Computed values

Sc2AlSiSe4 (P-3m1, #164) | HSE06 | net spin moment 0.00 μB/atom
CeCdF6 (R-3) | HSE06 | theoretical E_gap 4.78 eV
CuAlI4 (I-4, #82) | r²SCAN+rVV10 | ΔH_f -0.58 eV atom⁻¹
barium monosilicide (P212121, #19) | r2SCAN | ΔH_f -0.47 eV atom⁻¹ [experiment: BaSi (Cmcm): formation enthalpy = -100.2 kJ/mol, or -0.5193 eV/atom (powder, Knudsen effusion vapour pressures)]